{"formula": "SrIr2B2", "sg": "Fddd", "xc": "DFT (r2SCAN)", "density ρ [g/cm3]": 10.72, "energy relative to competing phases [meV per atom]": -97, "cohesive energy of the solid [eV per atom]": 6.41, "DOS at the Fermi level [per eV per atom]": 0.17}
{"formula": "stibiotantalite (TaSbO4)", "xc": "DFT (r2SCAN)", "density ρ [g/cm3]": 7.49, "energy relative to competing phases [meV per atom]": -35, "cohesive energy of the solid [eV per atom]": 6.07, "measured": "density 7.5 g/cm³ (stibiotantalite)"}
{"formula": "CuMgS4", "sg": "P21/c", "xc": "DFT (r2SCAN)", "density ρ [g/cm3]": 3.35, "energy relative to competing phases [meV per atom]": 60, "cohesive energy of the solid [eV per atom]": 3.50, "DOS at the Fermi level [per eV per atom]": 0.29}
{"formula": "SmCuZnGe2", "sg": "P4/nmm", "xc": "DFT (r2SCAN)", "density ρ [g/cm3]": 7.85, "energy relative to competing phases [meV per atom]": 43, "DOS at the Fermi level [per eV per atom]": 0.43}
{"formula": "YH", "sg": "P-3m1", "xc": "DFT (PBEsol)", "density ρ [g/cm3]": 4.42, "DOS at the Fermi level [per eV per atom]": 0.27}
{"formula": "SnAs2S", "sg": "Pm", "xc": "r2SCAN+rVV10", "density ρ [g/cm3]": 4.67, "cohesive energy of the solid [eV per atom]": 3.37}
{"formula": "K2AgNbO4", "sg": "Amm2", "xc": "r2SCAN+rVV10", "density ρ [g/cm3]": 4.47, "energy relative to competing phases [meV per atom]": 33, "cohesive energy of the solid [eV per atom]": 5.00}
{"formula": "ZrTiO4", "sg": "Pca21", "xc": "DFT (r2SCAN)", "density ρ [g/cm3]": 5.15, "energy relative to competing phases [meV per atom]": 8, "cohesive energy of the solid [eV per atom]": 7.15, "measured": "ZrTiO4 (orthorhombic, Pbcn): density 5.06 g/cm³"}
{"formula": "LaCo4Si3P9", "sg": "R3", "xc": "DFT (r2SCAN)", "density ρ [g/cm3]": 5.08, "energy relative to competing phases [meV per atom]": 28, "cohesive energy of the solid [eV per atom]": 4.56, "DOS at the Fermi level [per eV per atom]": 0.01}
{"formula": "LaPtSb", "sg": "F-43m", "xc": "DFT (r2SCAN)", "density ρ [g/cm3]": 9.47, "energy relative to competing phases [meV per atom]": 43, "cohesive energy of the solid [eV per atom]": 5.35}
{"formula": "CsK3Au3", "sg": "P63/m", "xc": "DFT (r2SCAN)", "density ρ [g/cm3]": 5.00, "energy relative to competing phases [meV per atom]": 38, "cohesive energy of the solid [eV per atom]": 2.21, "DOS at the Fermi level [per eV per atom]": 0.28}
{"formula": "NaHS", "sg": "R3m", "xc": "DFT (r2SCAN)", "density ρ [g/cm3]": 1.82, "measured": "NaHS (R-3m): density 1.79 g/cm³ (298 K)"}
{"formula": "Li2Pb2Te3", "sg": "R-3m", "xc": "r2SCAN+rVV10", "density ρ [g/cm3]": 6.52, "energy relative to competing phases [meV per atom]": 21, "cohesive energy of the solid [eV per atom]": 3.19}
{"formula": "Nb3Re3Si2B", "sg": "P-62m", "xc": "DFT (r2SCAN)", "density ρ [g/cm3]": 11.93, "energy relative to competing phases [meV per atom]": -43, "cohesive energy of the solid [eV per atom]": 7.01, "DOS at the Fermi level [per eV per atom]": 0.41}
{"formula": "Li12ScF15", "sg": "C2/m", "xc": "DFT (r2SCAN)", "density ρ [g/cm3]": 2.79, "energy relative to competing phases [meV per atom]": 14, "cohesive energy of the solid [eV per atom]": 4.60}
{"formula": "KThSe4", "sg": "Cmmm", "xc": "DFT (PBEsol)", "density ρ [g/cm3]": 5.50, "DOS at the Fermi level [per eV per atom]": 0.11}
{"formula": "LiF", "xc": "DFT (r2SCAN)", "density ρ [g/cm3]": 2.71, "energy relative to competing phases [meV per atom]": -764, "cohesive energy of the solid [eV per atom]": 4.40, "measured": "density 2.64 g/cm³ (NaCl type), cohesive energy 4.46 eV per atom (with the zero-point energy taken out)"}
{"formula": "Sc3ZrN4", "sg": "Pm-3m", "xc": "DFT (r2SCAN)", "density ρ [g/cm3]": 5.09, "energy relative to competing phases [meV per atom]": -5, "cohesive energy of the solid [eV per atom]": 6.78, "DOS at the Fermi level [per eV per atom]": 0.13}
{"formula": "BaBiCuS3", "sg": "P21/m", "xc": "DFT (r2SCAN)", "density ρ [g/cm3]": 5.53, "energy relative to competing phases [meV per atom]": 9, "cohesive energy of the solid [eV per atom]": 3.93}
{"formula": "MgHfN2", "sg": "R-3m", "xc": "DFT (r2SCAN)", "density ρ [g/cm3]": 8.54, "energy relative to competing phases [meV per atom]": 13, "cohesive energy of the solid [eV per atom]": 6.08}
{"formula": "CaVO3(OH)", "sg": "Cm", "xc": "DFT (r2SCAN)", "density ρ [g/cm3]": 3.28, "energy relative to competing phases [meV per atom]": 60, "cohesive energy of the solid [eV per atom]": 5.46}
{"formula": "RbInS2", "sg": "I-42d", "xc": "r2SCAN+rVV10", "density ρ [g/cm3]": 3.73, "energy relative to competing phases [meV per atom]": 49, "cohesive energy of the solid [eV per atom]": 3.52}
{"formula": "Y2Te5O13", "sg": "P-1", "xc": "r2SCAN+rVV10", "density ρ [g/cm3]": 5.64, "energy relative to competing phases [meV per atom]": 5, "cohesive energy of the solid [eV per atom]": 4.83}
{"formula": "MnCoCuGe2", "sg": "Pmma", "xc": "DFT (r2SCAN)", "density ρ [g/cm3]": 7.94, "energy relative to competing phases [meV per atom]": 61, "cohesive energy of the solid [eV per atom]": 4.01, "DOS at the Fermi level [per eV per atom]": 0.39}
{"formula": "NaBaNiGa", "sg": "Cmcm", "xc": "DFT (r2SCAN)", "density ρ [g/cm3]": 3.75, "energy relative to competing phases [meV per atom]": 34, "cohesive energy of the solid [eV per atom]": 2.90, "DOS at the Fermi level [per eV per atom]": 0.50}
{"formula": "T2-MgAl2C2", "xc": "DFT (r2SCAN)", "density ρ [g/cm3]": 2.98, "energy relative to competing phases [meV per atom]": -35, "cohesive energy of the solid [eV per atom]": 5.01}
{"formula": "Gd2Re2B2C", "sg": "C2/m", "xc": "DFT (r2SCAN)", "density ρ [g/cm3]": 11.04, "energy relative to competing phases [meV per atom]": 6, "cohesive energy of the solid [eV per atom]": 6.61, "DOS at the Fermi level [per eV per atom]": 0.33}
{"formula": "Li3Sc(BO3)2", "sg": "P-1", "xc": "DFT (PBEsol)", "density ρ [g/cm3]": 2.72}
{"formula": "Y4HgCl12", "sg": "C2/m", "xc": "r2SCAN+rVV10", "density ρ [g/cm3]": 3.86, "cohesive energy of the solid [eV per atom]": 4.52}
{"formula": "K3Na2ThP3", "sg": "C2/m", "xc": "r2SCAN+rVV10", "density ρ [g/cm3]": 2.97, "energy relative to competing phases [meV per atom]": 39, "cohesive energy of the solid [eV per atom]": 3.15}
{"formula": "Lu2IrPd", "sg": "Fm-3m", "xc": "DFT (r2SCAN)", "density ρ [g/cm3]": 14.00, "energy relative to competing phases [meV per atom]": -51, "cohesive energy of the solid [eV per atom]": 5.96, "DOS at the Fermi level [per eV per atom]": 0.41}
{"formula": "NaNb3Au2", "sg": "P4/mmm", "xc": "DFT (r2SCAN)", "density ρ [g/cm3]": 9.99, "energy relative to competing phases [meV per atom]": 107, "cohesive energy of the solid [eV per atom]": 4.64, "DOS at the Fermi level [per eV per atom]": 0.60}